scandium(III) telluride (Sc₂Te₃) (Fddd), nonmagnetic calculation; r2SCAN; atomic volume: 30 Å³ per atom [expt.: Sc2Te3 (Fddd): volume = 29.41 Å³/atom (298 K, diffraction)]
SrRhCd (P2₁/c); r2SCAN; atomic volume: 24 Å³ per atom
Hf2Ni2Si3 (Cmcm); r2SCAN; atomic volume: 14 Å³ per atom
Zr₂CoCuSn₂ (I4̄2d); r2SCAN; atomic volume: 19 Å³ per atom
Ni₂SnO₄ (Fd3̄m); r²SCAN+U; atomic volume: 11 Å³ per atom
Co₂Sc₂O₃Se₂ (Immm); r²SCAN+U; atomic volume: 16 Å³ per atom
Cu2NiSiO5 (C2/m); r²SCANh; atomic volume: 11 Å³ per atom
stannite-type Cu₂ZnSiTe₄; r2SCAN; atomic volume: 27 Å³ per atom
Mg₃₀NbVO₃₂ (P4/mmm); r²SCAN+U; atomic volume: 9 Å³ per atom
KCrV2O7 (P2/c); HSE06; atomic volume: 12 Å³ per atom
La₃Ni₄Ga₄ (I4̄3m); r2SCAN; atomic volume: 19 Å³ per atom
ThPt₂ (I4/mmm); r2SCAN; atomic volume: 21 Å³ per atom
SrPdSn₃ (I4mm); PBEsol; atomic volume: 26 Å³ per atom [expt.: volume = 25.77 Å³/atom (diffraction)]
ZrZnGa₂ (P4/mmm); r2SCAN; atomic volume: 17 Å³ per atom
SrPd3Si (P4/nmm); r2SCAN; atomic volume: 19 Å³ per atom
NiPdSi₂ (P2₁/m); r2SCAN; atomic volume: 13 Å³ per atom
TeCl (C2/m); r²SCAN+rVV10; atomic volume: 29 Å³ per atom
C11b Ti₂Pd; r2SCAN; atomic volume: 16 Å³ per atom [expt.: volume = 16.00 Å³/atom (diffraction)]
Sr6ZrO8 (Fm-3m); r2SCAN; atomic volume: 17 Å³ per atom
cubic TiS2 (Fd-3m); r2SCAN; atomic volume: 20 Å³ per atom [expt.: TiS2 (C2/m): volume = 39.12 Å³/atom (diffraction)]
NaLi₂Cu₃As₂ (R3̄m); r2SCAN; atomic volume: 17 Å³ per atom
TiGe (Pnma); PBEsol; atomic volume: 16 Å³ per atom
Ag₃SbTe₃ (Pnma); r²SCAN+rVV10; atomic volume: 29 Å³ per atom
Ba₃AlP₃ (Cmce); r2SCAN; atomic volume: 31 Å³ per atom [expt.: volume = 30.23 Å³/atom (200 K, diffraction)]
AgZn2AlSe4 (I-42m); r2SCAN; atomic volume: 24 Å³ per atom
LuFe₆Sn₆ (P6/mmm); r2SCAN; atomic volume: 17 Å³ per atom
SrNi₂GeAs (I4mm); r2SCAN; atomic volume: 18 Å³ per atom
Zn₂SnS₄ (I4̄2m); r2SCAN; atomic volume: 23 Å³ per atom
LuCoGa5 (P4/mmm); r2SCAN; atomic volume: 16 Å³ per atom
Os2Al3 (I4/mmm); r2SCAN; atomic volume: 14 Å³ per atom
Sc₄Te₅Se (C2/m); r2SCAN; atomic volume: 29 Å³ per atom
Y₂RhGa₃ (Cm); r2SCAN; atomic volume: 20 Å³ per atom